1. CdCoMg₂Zn₂ in C2/m: PET-OMat-S (machine-learned potential) cell volume per atom 16.9 Å³ per atom
2. Ba₂MgSb₂ in Cmc2₁: r2SCAN+D3(BJ) cell volume per atom 38.0 Å³ per atom
3. Ag2PSe4 in I-42m: r2SCAN+rVV10+SOC cell volume per atom 26.4 Å³ per atom
4. CoTe₅ in P2/m: PET-OMat-S (machine-learned potential) (remark: doubtful) cell volume per atom 30.3 Å³ per atom
5. InV₂ in I4/mmm, uniaxially strained by +1.5% along [001]: HSE06 cell volume per atom 15.8 Å³ per atom
6. CuAu-ordered copper aluminium disulphide, at p = 9 GPa: MS-B86bl cell volume per atom 17.1 Å³ per atom [measured: CuAlS2 (I-42d) at ambient pressure: volume = 18.57 Å³/atom (diffraction)]
7. ordered BeCdSe₁.₅Te₀.₅ in Pm: optB88-vdW cell volume per atom 24.4 Å³ per atom
8. Se₃Sr₂ in I4₁md, at p = 4 GPa: BLYP cell volume per atom 27.8 Å³ per atom
9. MgS₄Te₂Zn₅ in P3m1: PBEsol cell volume per atom 22.6 Å³ per atom
10. AuMgCu2 in P4/mmm: LDA cell volume per atom 13.7 Å³ per atom
11. La₂NiZn in R3m: AM05 cell volume per atom 23.8 Å³ per atom
12. PdRhV₆ in Pm3̄: SCAN cell volume per atom 13.4 Å³ per atom
13. As₂BaCaSr in Cmc2₁: r2SCAN cell volume per atom 33.8 Å³ per atom
14. AlLu in Pm3̄m: SCAN+rVV10 cell volume per atom 20.6 Å³ per atom
15. Cd₅S₂SnTe₄ in Cm: r2SCAN cell volume per atom 26.3 Å³ per atom
16. LiO₆Pb₂Sc in R3: r2SCAN cell volume per atom 12.6 Å³ per atom